Measurements on Ca2Ge (P63mc) find a volume of 31.39 Å³/atom (diffraction).
Q: What does PET-MAD-S 1.6+D3(BJ) (machine-learned potential) give for Ca2Ge [Pnma]?
A: The volume is 27.1 Å³ per atom.

Q: What does PET-MAD-S 1.6 (machine-learned potential) give for GeSiCSn [Cm] (+1.5% biaxial strain in the (001) plane)?
A: The volume is 18.6 Å³ per atom.

Q: What does DFT-LDA give for In2GaPAs2 [Imm2, No. 44]?
A: The volume is 24.9 Å³ per atom.

Experiment gives LiCuO (I4/mmm) a volume of 11.50 Å³/atom (diffraction).
Q: What does GGA-PBEsol give for LiCuO [Cmme, No. 67]?
A: The volume is 12.1 Å³ per atom.

In the lab, SiO2 (C2221) shows a volume of 15.08 Å³/atom (diffraction).
Task: estimate the PET-OMAD-S (machine-learned potential) result for orthorhombic tridymite (silicon(IV) oxide) [C2221, No. 20].
Answer: volume 15.4 Å³ per atom

Task: estimate the GGA-PBE result for Ba3PbMn4O12 [P-3m1, No. 164] (remark: not the ground state).
Answer: volume 13.0 Å³ per atom

Task: estimate the rVV10 result for BaSnO2 [Cmc21, No. 36].
Answer: volume 19.7 Å³ per atom

Q: What does GGA-PBE give for Y2Sc4AlN7 [R3m, No. 160]?
A: The volume is 12.0 Å³ per atom.

Q: What does Stillinger-Weber (force field) give for Cd4SSeTe2 [P3m1, No. 156] (P3m1 order with 20% unlike pairs)?
A: The volume is 29.9 Å³ per atom.

Q: What does MACE-MPA-0+D3(BJ) (machine-learned potential) give for titanium orthosilicate (TiSiO4) [Cmmm, No. 65] (-2.25% uniaxial strain along [100])?
A: The volume is 9.0 Å³ per atom.

Q: What does PET-OMAD-S (machine-learned potential) give for Ga5PAs2Sb2 [R3m, No. 160] (at 1.5 GPa)?
A: The volume is 23.8 Å³ per atom.

In the lab, LiO2 (Fm-3m) shows a volume of 8.59 Å³/atom (diffraction).
Q: What does MACE-MPA-0 (machine-learned potential) give for lithium superoxide (LiO2) [Fd-3m, No. 227]?
A: The volume is 18.1 Å³ per atom.

Q: What does GGA-PBE give for GaBNSb [R3m, No. 160] (at 9 GPa)?
A: The volume is 14.6 Å³ per atom.

Task: estimate the WC result for NaLuTi2O6 [Amm2] (at 5 GPa).
Answer: volume 11.1 Å³ per atom

Q: What does rev-vdW-DF2 give for AlB2N3 [C2/m, No. 12] (at 2 GPa)?
A: The volume is 9.9 Å³ per atom.

Task: estimate the rev-vdW-DF2 result for Sc6Se2Te7 [C2/m, No. 12].
Answer: volume 28.6 Å³ per atom

Task: estimate the GFN1-xTB (tight binding) result for CuAgBr2 [R3m] (-2% uniaxial strain along [0001]).
Answer: volume 27.6 Å³ per atom

Q: What does GGA-PBEsol give for TaW [R-3m]?
A: The volume is 17.1 Å³ per atom.

Q: What does rigid-ion Morse (force field) give for Sr2ZrTiO6 [I4/m, No. 87] (+3% biaxial strain in the (110) plane)?
A: The volume is 13.6 Å³ per atom.

As measured, AgNO2 (Imm2) has a volume of 14.10 Å³/atom (diffraction).
Task: estimate the r2SCAN+D3(BJ) result for silver(I) nitrite (AgNO2) [Imm2, No. 44].
Answer: volume 12.9 Å³ per atom

Q: What does CHGNet 0.3.0 (machine-learned potential) give for Cs2KInI6 [Fm-3m, No. 225]?
A: The volume is 51.1 Å³ per atom.

Task: estimate the GGA-PBE result for LiCo2Pb6 [P4/mbm].
Answer: volume 23.6 Å³ per atom

In the lab, Cu (Fm-3m) at ambient pressure shows a volume of 11.81 Å³/atom (diffraction).
Task: estimate the GFN1-xTB (tight binding) result for hcp copper (at 3 GPa).
Answer: volume 13.5 Å³ per atom

Task: estimate the PET-OMat-S (machine-learned potential) result for BaPbNiO3 [Imm2] (at 2.5 GPa).
Answer: volume 16.1 Å³ per atom

Task: estimate the MACE-MPA-0 (machine-learned potential) result for O3-sodium cobalt oxide.
Answer: volume 10.0 Å³ per atom

Task: estimate the GFN1-xTB (tight binding) result for CoNiSi4 [R-3m, No. 166] (+1% biaxial strain in the (0001) plane).
Answer: volume 14.3 Å³ per atom

Task: estimate the GGA-PBEsol result for BaPbTi2O6 [I4mm, No. 107] (-1% biaxial strain in the (110) plane) (remark: doubtful: it relaxed to a cell whose proportions differ from the given one's by over 8%).
Answer: volume 12.6 Å³ per atom

Task: estimate the LAK result for GeBiSbSe4 [I-4m2, No. 119].
Answer: volume 28.8 Å³ per atom

Task: estimate the WC result for ordered NiS0.5Se0.5 [R-3m, No. 166].
Answer: volume 13.7 Å³ per atom

As measured, Mg2Pb (Fm-3m) at ambient pressure has a volume of 26.38 Å³/atom (293 K, diffraction).
Task: estimate the SevenNet-0 (machine-learned potential) result for Mg2Pb [Fm-3m] (at 2 GPa).
Answer: volume 26.2 Å³ per atom

Q: What does GGA-PBEsol give for CoAl2 [I4/mmm, No. 139]?
A: The volume is 14.7 Å³ per atom.

Task: estimate the CHGNet 0.3.0 (machine-learned potential) result for Sr4MgTi3O10 [I-4m2, No. 119].
Answer: volume 13.6 Å³ per atom